r²SCAN predicts that BaCaHf2O6 in P4/mmm has a volume of 13.9 Å³/atom. GGA-PBEsol gives Mg6O5S in P2/m a lowest optical-branch frequency at the BZ center (negative for an imaginary mode) of 111.6 cm^-1. GGA-PBEsol gives Mg2SnSiN4 in Ama2 a directionally averaged hole effective mass (harmonic mean) of 1.129 mₑ and a configurational energy (I-4 ordering taken as zero) of 62.61 meV/atom. MS2 predicts that Ti2TaVSi4 in Pmmm (-0.75% uniaxial strain along [010]) has a density of electronic states g(E) within roughly 0.2 eV on either side of the Fermi level of 0.506 states/eV per atom. revTPSS predicts that TbN (terbium nitride) in Fm-3m (remark: doubtful) has a density of electronic states g(E) within roughly 0.2 eV on either side of the Fermi level of 0.645 states/eV per atom and a DOS spin polarization near EF of -86.18 %. GFN1-xTB (tight binding) predicts that Al3P2As in P3m1 has a C44 of 29.86 GPa. PET-OMat-S (machine-learned potential) predicts that TaHfWC3 in I4mm has a lowest optical-branch frequency at the BZ center (negative for an imaginary mode) of 104.4 cm^-1. PW91 predicts that an ultrathin sheet of SnZrTiS6 has an IP of 6.42 eV. GGA-PBE predicts that TiTaAl6 in P4/mmm has a volume of 16.0 Å³/atom. DFT-LDA predicts that Pd in Fm-3m has a density of electronic states g(E) within roughly 0.2 eV on either side of the Fermi level of 2.065 states/eV per atom, an average band velocity magnitude at EF of 3.083 10⁵ m/s, a Voigt–Reuss–Hill shear modulus of 56.55 GPa, a Hill-averaged Young's modulus of 156.7 GPa, a C11 of 273.0 GPa and a C12 of 205.5 GPa. Experiment gives Pd (Fm-3m) a shear modulus of 43.6 GPa (fcc), a Young's modulus of 124 GPa (in tension), a C11 of 227.1 GPa (single crystal, 300 K) and a C12 of 176.04 GPa (fcc, single crystal, 300 K, adiabatic). revPBE gives an ultrathin sheet of Ga2Se2Te (in the Sb2Se2Te lattice) (remark: doubtful) a work function of 5.11 eV. r²SCAN predicts that AgCu2In in F-43m (at 8 gigapascals) has a volume of 14.6 Å³/atom. DFT-LDA gives TaSi in Cmmm a density ρ of 11.49 g/cm³, an avg. NN distance rNN of 2.562 angstrom, an a of 3.505 angstrom, a b of 4.614 angstrom, a cell parameter along the c axis of 3.737 angstrom and a mean distance d_avg of the 12 nearest atoms from the Ta site of 2.809 angstrom. PBE+U predicts that Ni4MnVO8 in Imm2 has a volume of 10.6 Å³/atom. PBE+D3(BJ) gives Cd3SSeTe in Cc a volume of 29.6 Å³/atom. GGA-PBEsol predicts that MnRhNiSn in F-43m (+3% isotropic strain within the (111) plane) has a volume of 14.8 Å³/atom. SevenNet-l3i5 (machine-learned potential) gives Y2Sc5GaN8 in P4/mmm (+2% isotropic strain within the (001) plane) an E_strain of 10.05 meV/atom and a half-trace of the in-plane stress tensor (compression negative) of 6.252 GPa. HSE06@PBE gives Ge3SiO8 in P2 (-1.5% biaxial strain in the (100) plane) a computed minimum direct band gap of 4.799 eV. MACE-MPA-0 (machine-learned potential) gives NaLiBi2Hf4O12 in Pm an E_f of -2.85 eV atom⁻¹. GGA-PBE gives MgLaCr5 in Pnma a volume of 17.5 Å³/atom. GGA-PBEsol predicts that NbHfGa6 in C2/m has a volume of 16.1 Å³/atom. GGA-PBEsol gives TaReS2Te2 in Imm2 a volume of 22.2 Å³/atom. PBE+D3(BJ) gives ReSSe in P3m1 an E_f of -0.26 eV atom⁻¹. GGA-PBEsol gives PNbAs2I2 in Imm2 (remark: doubtful: the average over energy may be far from the value at the Fermi level itself, and can even change the other way) a density of electronic states g(E) within roughly 0.4 eV on either side of the Fermi level of 0.429 states/eV per atom. DFT-LDA gives TiWCr2C2 in P4mm (uniaxial strain ε = -0.75% along [110]) a density of electronic states g(E) within roughly 0.2 eV on either side of the Fermi level of 0.607 states/eV per atom. SevenNet-0 (machine-learned potential) gives Ga3As2Sb in I-4m2 an E_f of -0.26 eV atom⁻¹. GGA-PBE predicts that ordered KBr0.5I0.5 in P4/mmm has a static k value of 12.2. vdW-DF-C09 gives cubic lead titanate (relaxed from Pm-3m) a Voigt–Reuss–Hill shear modulus of 104.6 GPa, a Hill-averaged Young's modulus of 266.1 GPa, a Poisson's ratio (Voigt–Reuss–Hill average) of 0.272, a polycrystalline longitudinal sound velocity of 6.360 km s⁻¹ and an aggregate shear-wave velocity VS of 3.561 km s⁻¹. As measured, PbTiO3 (P4mm) has a Young's modulus of 81 GPa (298 K). As measured, PbTiO3 (phase not stated) has a Poisson's ratio of 0.2 (approximate, ceramic with PbTiO3 main phase). MACE-MPA-0+D3(BJ) (machine-learned potential) gives ordered KCl0.5Br0.5 in R-3m (-1% isotropic strain within the (0001) plane) a volume of 32.8 Å³/atom. PBE0@PBE predicts that MgZnO2 in P3m1 has a computed minimum direct band gap of 4.206 eV. In the lab, MgZnO2 (alloy, P63mc) shows a band gap of 4.5 eV (film). PET-OMat-S (machine-learned potential) predicts that Mn3WP2As2 in Pm has a lowest optical-branch frequency at the BZ center (negative for an imaginary mode) of 127.5 cm^-1. PBE+D3(BJ) predicts that Zn3Sb2 (trizinc diantimonide) in Pn-3m (remark: doubtful) has a density of electronic states g(E) within roughly 0.2 eV on either side of the Fermi level of 0.217 states/eV per atom.